zirconium molybdate (ZrMo₂O₈) [P-3m1, trigonal], uniaxial strain ∥ [1-100]: +2%, transverse dimensions constant; HSE06+D3; calculated band gap: 4.70 eV
cadmium diarsenide (CdAs₂) [Pna2₁, orthorhombic]; DFT (r2SCAN); volume: 27.5 Å³ per atom
SnGeSi₄N₈ [I-4, tetragonal]; vdW-DF-cx; volume: 10.9 Å³ per atom
Zn₃SnHg₂S₆ [P1, triclinic], -1.2% axial strain in the [100] direction; DD-r²SCANH; calculated band gap: 1.57 eV
Ta2MnIn [P4/mmm]; DFT (LDA) (remark: doubtful); mean Fermi velocity: 3.560 10⁵ m/s
MoZrSeTe3 [P3m1]; rVV10; energy of formation: -0.54 eV per atom
Sc₂CuAlO₅ [P3m1, trigonal], with the lattice vectors of Sc₂CuGaO₅; hybrid DFT (HSE06); calculated band gap: 1.38 eV
HfSnO₄ [P4/nmm, tetragonal]; hybrid DFT (HSE06); calculated band gap: 2.70 eV
Sn₂SeTe [Pmn2₁, orthorhombic], +2.4% axial strain in the [100] direction; DFT (r2SCAN); hole mass (harmonic mean over directions): 0.196 m_e
C₃₂H₂₂CuN₈O₄S₄ [P1, triclinic], pressurized to 2 GPa; r²SCAN+D3(BJ); net moment: 0.01 μB per atom
MoPd₂ [Cmcm, orthorhombic]; N12; calculated band gap: 0.00 eV
Sr₂AuAl [R3m, rhombohedral]; MACE-MPA-0 (machine-learned potential); lowest optical phonon at the zone centre (negative if imaginary): 64.06 cm⁻¹
NaTiSe₄ [P2₁/c, monoclinic], (010) biaxial strain, ε = +2%; r²SCAN+D3(BJ); energy relative to the unstrained cell: 3.652 meV/atom; mean in-plane stress, positive in tension: 1.206 GPa
Y₈Te₃ [R-3m, rhombohedral]; DFT (PBEsol); volume: 30.5 Å³ per atom
V₂W₂Mo₃ [C2/m, monoclinic], (001) biaxial strain, ε = -2.25%; DFT (LDA) (remark: doubtful: the average over energy may be far from the value at the Fermi level itself, and can even change the other way); density of states within about 0.2 eV of the Fermi level: 0.518 states/eV per atom
bismuth tetroxide (BiO₂) [C2/c, monoclinic], (100) biaxial strain, ε = -3%; hybrid DFT (HSE06); calculated smallest direct gap: 2.686 eV; mean in-plane stress, positive in tension: -5.523 GPa [experimental value: unstrained BiO2 (C2/c): optical gap 2.0 eV (at an unstated temperature)]
Ag₂AuGa₄ [C2/m, monoclinic]; PET-OMat-S (machine-learned potential); lowest optical phonon at the zone centre (negative if imaginary): 30.55 cm⁻¹
Zr2Ta2C3 [C2/m], at 3 GPa; OFR2; density of states within about 0.2 eV of the Fermi level: 0.291 states/eV per atom
Ti₄CoCu [P4/mmm, tetragonal], (110) biaxial strain, ε = +1%; DFT (r2SCAN); calculated band gap: 0.00 eV
Hf5TaAg2 [P-4m2], -2.4% uniaxial strain along [001]; r²SCAN+SOC; density of states within about 0.2 eV of the Fermi level: 0.900 states/eV per atom
HfZrTa4Mo2C6 [Pm]; MACE-MPA-0 (machine-learned potential); volume: 12.5 Å³ per atom
LiAgBa2Te2F2 [P-4m2]; hybrid DFT (HSE06); energy of formation: -2.34 eV per atom
Rh₂Al₃In₃ [Pmc2₁, orthorhombic], pressurized to 4 GPa; DFT (r2SCAN); volume: 17.7 Å³ per atom
Np₂Te₅ [P4₂/nmc, tetragonal], +0.5% axial strain in the [110] direction; PET-OMat-S (machine-learned potential); volume: 29.6 Å³ per atom
V2TiSi2C5 [P3m1]; PET-OMat-S (machine-learned potential); bulk modulus: 186 GPa
La2YMn4Sn4 [Immm], at 6 GPa; HISS (remark: not the ground state); density of states within about 0.4 eV of the Fermi level: 0.454 states/eV per atom; spin polarisation near the Fermi level: -55.38 %; largest spin moment on one atom: 4.435 μB
CaAlBr6 [Fm-3m]; PET-MAD-S 1.6 (machine-learned potential); lowest optical phonon at the zone centre (negative if imaginary): -30.79 cm⁻¹
MoRu [Pm-3m, cubic]; mBEEF; density of states within about 0.2 eV of the Fermi level: 1.301 states/eV per atom; mean Fermi velocity: 4.727 10⁵ m/s; spin polarisation near the Fermi level: 23.69 %; largest spin moment on one atom: 0.572 μB
HfZrCoSi₂ [I-4m2, tetragonal]; DFT (LDA) (remark: without LO-TO splitting); top optical phonon: 518 cm⁻¹
In₂BAl₂P₅ [I-4m2, tetragonal]; DFT (PBEsol); volume: 20.2 Å³ per atom
MgPt₂Al [P4/mmm, tetragonal]; PET-OMAD-S (machine-learned potential); volume: 14.9 Å³ per atom
Mg2Cd8S6TeSe3 [Pm]; DFT (r2SCAN); mean electron mass: 0.16 electron masses